- Sr2Cu2ZnO2S2 (I4/mmm): HSE06 calculated band-gap energy 2.33 eV [measured: band gap 2.5 eV]
- Cd3Te2S (Imm2, No. 44): HSE06 calculated band-gap energy 1.42 eV
- SnIn2ZnSb4 (I-42m, No. 121): HSE06+D3 calculated band-gap energy 0.63 eV
- Ca3BO3P (P63/mmc, No. 194): HSE06 calculated band-gap energy 3.35 eV
- ordered Mg0.875Cd0.0625Zn0.0625O (P4/mmm, No. 123): HSE06 calculated band-gap energy 4.56 eV
- In4Se3 (Pnnm, No. 58): HSE06 calculated band-gap energy 0.82 eV [measured: band gap 0.65 eV]
- CuNiLaGe2 (P4/nmm, No. 129): r²SCAN calculated band-gap energy 0.00 eV
- cubic antiperovskite BiCa3N: HSE06 calculated band-gap energy 1.05 eV
- ordered Hg0.8Zn0.2S (R3m, No. 160): HSE06 calculated band-gap energy 0.70 eV
- BaAl2Sb2O7 (R32): DD-r2SCANH with spin-orbit coupling calculated band-gap energy 5.76 eV
- ZnCd2Te2Se (I-4m2, No. 119): HSE06 calculated band-gap energy 1.54 eV
- ordered Hg0.25Zn0.75O (Pmn21, No. 31): r2SCANh calculated band-gap energy 0.89 eV
- Cu4NiHo (P-6m2, No. 187): PBEsol (remark: 4f levels left out) calculated band-gap energy 0.00 eV
- CdSb2 (P-3m1): r2SCAN+rVV10 calculated band-gap energy 0.00 eV
- GaAg2BSe4 (I-4, No. 82): HSE06 calculated band-gap energy 1.99 eV
- ordered MgTe0.5Se0.5 (R3m, No. 160): QSGW calculated band-gap energy 4.01 eV
- CuAu-ordered InGaP2 (P-4m2): B3LYP calculated band-gap energy 1.66 eV [measured: InGaP2 (alloy, F-43m): band gap 1.9 eV (295 K)]
- GaInZnTe4 (I-4, No. 82): HSE06 calculated band-gap energy 1.79 eV
- (H3O)2TiF6 (P321): HSE06 calculated band-gap energy 7.10 eV
- MgKP (P4/nmm, No. 129): HSE06 calculated band-gap energy 2.50 eV
- zincblende MgSe (F-43m, No. 216): r2SCAN+rVV10 calculated band-gap energy 3.30 eV [measured: band gap 4.05 eV (zinc blende, 300 K)]
- GaMgAgSe3 (Cm, No. 8): an optimally tuned hybrid with spin-orbit coupling calculated band-gap energy 1.83 eV
- Y4Si3Se (I4/mmm, No. 139): r²SCAN calculated band-gap energy 0.00 eV
- Al7Cu5Sr (Imm2, No. 44): r²SCAN calculated band-gap energy 0.00 eV